According to DFT (PBEsol), Cu3O4Sr (Pm-3n, no. 223) has a reflectance at 589 nm of 22.68 %, a refractive index at 589 nm of 1.878, an extinction coefficient at 589 nm of 1.197, a refractive index at 193 nm of 1.340 and an extinction coefficient at 193 nm of 1.040.
At the DFT (r2SCAN) level, CdSe (P4_2/mnm, no. 136) (+4.5% biaxial strain parallel to (100), zero out-of-plane strain) (remark: doubtful: two programs disagree under PBEsol) shows an energy relative to the unstrained cell of 36.58 meV/atom.
At the CHGNet 0.3.0 (machine-learned potential) level, CrSbO4 (Cmmm) (remark: without LO-TO splitting) shows a top optical phonon of 709 cm⁻¹.
According to PET-OMat-S (machine-learned potential), Al4PdPt5Sr2 (Cmmm, no. 65) has a volume of 18.6 Å³ per atom.
At the DFT (r2SCAN) level, FeLiMgO3 (Imm2, no. 44) (+1.5% axial strain along [001] at fixed cross-section) shows a mean electron mass of 3.42 electron masses.
According to DFT (r2SCAN), Mn2GeI6 (C2/m) has a mean electron mass of 1.22 electron masses.
According to DFT (PBEsol), In2Ir2NiSiTi3 (Ama2, no. 40) has a computed band gap of 0.00 eV.
According to PET-OMat-S (machine-learned potential), SnNi3S4 (P-43m) has a lowest optical phonon at the zone centre (negative if imaginary) of 71.19 cm⁻¹.
According to PET-OMat-S+D3(BJ) (machine-learned potential), Ba2SSe3Zn2 (C2/m, no. 12) has an energy of formation of -1.27 eV per atom.
According to vdW-DF3-opt2, ε-InSe has a volume of 29.6 Å³ per atom.
At the MS1 level, cubic Cl3MnRb shows a hole mass (harmonic mean over directions) of 1.359 m_e and a largest spin moment on one atom of 4.502 μB. Measurements on Cl3MnRb (phase not stated) find an ordered moment of 3.9 μB (for Mn, 4.2 K, from (100)+(003)+(101) magnetic lines, neutron diffraction).
At the DFT (PBEsol) level, Bi2Se3 (P31c, no. 159) (+2% biaxial strain parallel to (10-10), zero out-of-plane strain) shows a mean electron mass of 0.26 electron masses. When unstrained Bi2Se3 (trigonal, R-3m) is measured, the electron mass is 0.15 m_e (density-of-states).
At the MACE-MPA-0 (machine-learned potential) level, Bi2Sr3 (R-3c, no. 167) shows a volume of 46.4 Å³ per atom.
According to DFT (PBEsol), CoCu4Ni3 (Cmm2, no. 35) has a net moment of 0.32 μB per atom.
According to DFT (r2SCAN), InSbSn (F-43m, no. 216) has an energy of formation of 0.23 eV per atom.
According to MVS, F5In2Pd (P4/mmm, no. 123) (remark: doubtful: the k-mesh, or the interpolation on it, may be too coarse) has a reflectance at 589 nm of 5.299 %, a refractive index at 589 nm of 1.597 and an extinction coefficient at 589 nm of 0.036.
At the MACE-MPA-0 (machine-learned potential) level, Ag7Cu3 (C2/m, no. 12) shows a volume of 16.3 Å³ per atom.
According to SOGGA, NbPt3Se6Te2 (P3m1, no. 156) (remark: doubtful: it includes the strain energy of another functional's geometry) has an energy of formation of -0.43 eV per atom.
At the r2SCAN+rVV10 level, FeV2W (Fm-3m, no. 225) shows a computed band gap of 0.00 eV.
According to rev-vdW-DF2, 4Hb-TaSe2 (P63/mmc) has a volume of 21.7 Å³ per atom. Measurements on it find a volume of 21.75 Å³/atom (diffraction).
At the DFT (r2SCAN) level, CMo2N3Zr2 (Imm2, no. 44) (+1% strain applied along the [010] axis) shows a lattice constant a of 3.012 Å, a lattice constant b of 11.64 Å, a lattice constant c of 5.239 Å, a density of 7.742 g/cm³, a mean distance to the nearest neighbour of 2.195 Å and a shortest distance from C to its first shell of neighbours of 2.123 Å.
According to hybrid DFT (HSE06), LaSSbZn (R-3m, no. 166) has a computed smallest direct gap of 0.295 eV.
According to hybrid DFT (HSE06), Au2I4KTl (I222, no. 23) (-2.4% isotropic strain within the (010) plane) has a computed band gap of 3.52 eV.
According to SevenNet-l3i5+D3(BJ) (machine-learned potential), Al3Ga5S3Se5 (P3m1, no. 156) (+1.5% axial strain along [1-100] at fixed cross-section) has an energy relative to the unstrained cell of 1.443 meV/atom and a uniaxial stress, positive in tension of 1.296 GPa.